Simulation summary

Calculations on BaScSiF [P4/nmm] (under biaxial strain of +1.5% in the (100) plane, other dimensions fixed) with HSE06 (remark: without LO-TO splitting) yield a highest-frequency Γ mode without LO–TO splitting of 313 cm^-1.
With r2SCAN+D3(BJ), we obtain for Hf$_{2}$SSe$_{2}$Te [P3m1] a frequency of the lowest Γ-point optical mode (negative values denote imaginary frequencies) of 17.50 cm^-1.
Calculations on Na$_{2}$PbGeCl$_{6}$ [R3] with MACE-MPA-0 (machine-learned potential) yield an isotropic shear modulus μ (Hill approximation) of 5.85 GPa, an E$_{VRH}$ of 14.51 GPa, a single-crystal elastic constant C11 of 18.35 GPa, a single-crystal elastic constant C12 of 7.37 GPa, a single-crystal elastic constant C13 of 4.71 GPa and a single-crystal elastic constant C33 of 14.64 GPa.
With LDA, we obtain for Y$_{3}$LuB$_{4}$ [Cm] (-1.6% (001) biaxial strain) a density of electronic states g(E) within roughly 0.2 eV on either side of the Fermi level of 0.658 states/eV per atom.
With LDA, we obtain for TiCu [Pmma] (remark: doubtful: it includes the strain energy of another functional's geometry) a formation enthalpy of -0.06 eV/atom. When TiCu (P4/nmm) is measured, the formation enthalpy is -22.25 kJ/mol (calorimetry).
With PBEsol, we obtain for Pb$_{3}$Ge$_{4}$ [R$\bar{3}$m] a single-crystal elastic constant C33 of 77.96 GPa, a single-crystal elastic constant C44 of 18.32 GPa, a Poisson's ratio from the Hill-averaged bulk and shear moduli of 0.297, an isotropic aggregate V$_{P}$ of 3.144 km/s, a polycrystalline transverse sound velocity of 1.691 km/s and a Debye temperature from elastic wave velocities of 180.2 K.
Calculations on Nb$_{3}$V$_{3}$Ir$_{2}$ [R32] with PBEsol yield a formation enthalpy of -0.42 eV/atom.
Calculations on IrCuIn$_{2}$ [Pmmm] with PET-MAD-S 1.6 (machine-learned potential) (remark: without LO-TO splitting) yield a highest-frequency Γ mode without LO–TO splitting of 210 cm^-1.
Calculations on LiBiOSe [P4/nmm] (-0.75% (001) biaxial strain) with r2SCAN+D3(BJ) (remark: without LO-TO splitting) yield a highest-frequency Γ mode without LO–TO splitting of 490 cm^-1.
Calculations on B1 cadmium monosulfide (+0.5% [111] uniaxial strain) with r2SCAN yield a cell parameter a of 5.463 Å, a ρ of 5.885 g/cm^3, a ⟨d$_{NN}$⟩ of 2.732 Å, a min. S–1NN distance of 2.732 Å, a longest S–X distance (X = first-shell neighbor) of 2.732 Å and an average lateral strain of -0.153 %. Measurements on unstrained CdS (Fm-3m) find a = 5.464 Å (powder). Measurements on unstrained CdS (P63mc) find a density of 4.87 g/cm³.
With r2SCAN+rVV10, we obtain for Zr$_{2}$SnS$_{5}$Se [P3m1] (under an applied pressure of 2 GPa) a volume of 22.1 Å3/atom.
With PET-MAD-S 1.6 (machine-learned potential), we obtain for Cd2ZnSTe2 [Imm2] a direction-averaged lattice contribution to the thermal conductivity at room temperature of 3.656 W/mK and an average κ$_{L}$ at room temperature (isotopically pure) of 3.722 W/mK.